First-principles data

| Formula | Symmetry | Case | lab value | Theory | Remark | Result |
|---|---|---|---|---|---|---|
| A15 Mo3Si | No. 223 | - | formation enthalpy = -125.2 kJ/mol (single crystal, 298 K) | DFT (r2SCAN) | - | formation energy -0.33 eV per atom |
| CrTi2HfN4 | Pmmm | -2% biaxial strain in the (001) plane | - | MACE-MPA-0 (machine-learned potential) | - | volume 9.6 Å³ per atom |
| Mg2SeTe | R3m | - | - | DFT (r2SCAN) | - | elastic constant C33 73.31 GPa; elastic constant C44 13.19 GPa; Poisson's ratio (Hill average) 0.337; longitudinal speed of sound in a polycrystal 4.215 km/s; transverse speed of sound in a polycrystal 2.091 km/s; elastic Debye temperature 225.2 K |
| Sn2Cu3Ag3 | No. 6 | +1% biaxial strain in the (001) plane | - | PET-OMat-S (machine-learned potential) | - | volume 17.2 Å³ per atom |
| wurtzite AlAs | No. 186 | +1.5% biaxial strain in the (0001) plane | unstrained AlAs (zinc blende, F-43m): band gap = 2.2 eV (300 K) | PBE+D2 | - | computed band gap 1.50 eV |
| Ta2W3 | Fmmm | -2% uniaxial strain along [100] | - | DFT-PBEsol | - | lattice constant a 3.116 Å; lattice constant b 4.585 Å; lattice constant c 22.76 Å; density 18.66 g/cm³; mean distance to the nearest neighbour 2.725 Å; shortest distance from Ta to its first shell of neighbours 2.767 Å |
| HfZrGe2O8 | I-4m2 | - | - | DFT-PBE | - | electron effective mass 0.51 electron masses |
| RuNiGe2 | Pmc21 | - | - | DFT (r2SCAN) | - | volume 14.0 Å³ per atom |
| diamond cubic Si | No. 227 | - | shear modulus = 63.7 GPa (300 K, sqrt(C44(C11-C12)/2) from single-crystal constants), Young's modulus = 161 GPa (polycrystal, polysilicon), C11 = 165 GPa (293 K), C12 = 64 GPa (cubic, single crystal, 298 K, adiabatic), C44 = 79.51 GPa (300 K) | DFT (LDA) | - | shear modulus (Hill average) 63.68 GPa; Young's modulus (Hill average) 156.0 GPa; elastic constant C11 160.2 GPa; elastic constant C12 61.40 GPa; elastic constant C44 75.49 GPa |
| BiInCuAu | No. 156 | - | - | PET-OMat-S (machine-learned potential) | - | formation energy -0.05 eV per atom |
| CaCu5-type Ni5La | - | - | - | DFT-PBEsol | - | density of states within about 0.2 eV of the Fermi level 1.124 states/eV per atom; spin polarisation near the Fermi level -21.79 %; largest spin moment on one atom 0.281 μB |
| CsRbClI | P4mm | -3.6% biaxial strain in the (001) plane | - | DFT-PBEsol | doubtful | hole mass (harmonic mean over directions) 1.145 m_e |
| Al2Ga6P7As | No. 156 | +1.5% biaxial strain in the (0001) plane | - | WC | - | electron effective mass 0.18 electron masses |
| γ-MgH2 | No. 60 | - | a = 4.521, b = 5.438, c = 4.934 Å (295 K, powder diffraction, on the paper's own axes); MgH2 (tetragonal, P42/mnm): density = 1.45 g/cm³ (298 K) | DFT-PBE | - | lattice constant a 4.496 Å; lattice constant b 5.432 Å; lattice constant c 4.919 Å; density 1.455 g/cm³; mean distance to the nearest neighbour 1.914 Å; shortest distance from Mg to its first shell of neighbours 1.914 Å |
| TaZrYLu | No. 25 | at 4 GPa | - | DFT (r2SCAN) | - | density of states within about 0.2 eV of the Fermi level 0.885 states/eV per atom; mean Fermi velocity 2.733 10⁵ m/s |
| ZnMgSSe | No. 156 | +2.4% biaxial strain in the (0001) plane | - | DFT-PBEsol | - | electron effective mass 0.14 electron masses |
| Mg2LaKO4 | No. 123 | +1.5% biaxial strain in the (001) plane | - | PET-OMat-S (machine-learned potential) | - | energy relative to the unstrained cell 5.948 meV/atom; mean in-plane stress, positive in tension 4.141 GPa |
| SnP3 | R-3m | +3% uniaxial strain along [0001] | unstrained SnP3 (R-3m): volume = 20.65 Å³/atom (diffraction) | DFT-PBE | - | volume 22.0 Å³ per atom |
| AlGa3N4 | No. 12 | - | - | DFT-PBEsol | doubtful | electron effective mass 0.28 electron masses |
| Cd5PbS2Se4 | No. 8 | +0.75% uniaxial strain along [010] | - | MACE-MPA-0 (machine-learned potential) | - | energy relative to the unstrained cell 0.163 meV/atom; uniaxial stress, positive in tension 0.229 GPa |
| AlGa3N2As2 | No. 35 | - | - | DFT-PBEsol | - | density 5.303 g/cm³; mean distance to the nearest neighbour 2.100 Å; lattice constant a 7.111 Å; lattice constant b 7.185 Å; lattice constant c 5.075 Å; mean distance from the As site to its 4 nearest neighbours 2.372 Å |
| 4H-SiC | No. 186 | -0.5% biaxial strain in the (0001) plane | unstrained SiC (4H, P63mc): band gap = 3.26 eV (below 5 K) | HSE06@PBE | - | computed band gap 3.15 eV |
| MoHfS2Te2 | No. 156 | -0.8% biaxial strain in the (0001) plane | - | DFT-PBEsol | - | computed band gap 0.00 eV |
| AuLi3O | No. 221 | - | - | SCAN | - | bulk modulus 58 GPa |
| Pt6FeMn | No. 123 | - | - | DFT-PBE | - | formation energy -0.28 eV per atom |
| fluorite CdF2 | No. 225 | - | band gap = 8.0 eV (cubic fluorite) | GW (G0W0 from PBE) | - | computed band gap 5.15 eV |
| rutile SnO2 | P42/mnm | +3% biaxial strain in the (001) plane | - | DFT (LDA) | doubtful | energy relative to the unstrained cell 18.94 meV/atom |
| Hf2BO | No. 166 | - | - | MACE-MPA-0 (machine-learned potential) | - | shear modulus (Hill average) 84.10 GPa; Young's modulus (Hill average) 214.7 GPa; elastic constant C11 271.2 GPa; elastic constant C12 110.1 GPa; elastic constant C13 102.7 GPa; elastic constant C33 265.8 GPa |
| NiCu2Al | F-43m | at 6 GPa | - | rVV10 | - | density of states within about 0.2 eV of the Fermi level 0.404 states/eV per atom; mean Fermi velocity 8.059 10⁵ m/s |
| Hg8PdV3 | No. 123 | on the lattice of V3PdZn8 | - | DFT-PBEsol | - | spin polarisation near the Fermi level 5.48 %; largest spin moment on one atom 1.550 μB |
| CaSO4 | F-43m | - | CaSO4 (Cmcm): volume = 12.73 Å³/atom (diffraction) | DFT (r2SCAN) | - | volume 25.4 Å³ per atom |
| zinc-blende CdSe | F-43m | - | a = 6.077 Å (zinc blende), density = 5.674 g/cm³ (sphalerite) | DFT-PBEsol | - | lattice constant a 6.089 Å; density 5.630 g/cm³; mean distance to the nearest neighbour 2.637 Å; shortest distance from Se to its first shell of neighbours 2.637 Å; longest distance from Se to its first shell of neighbours 2.637 Å |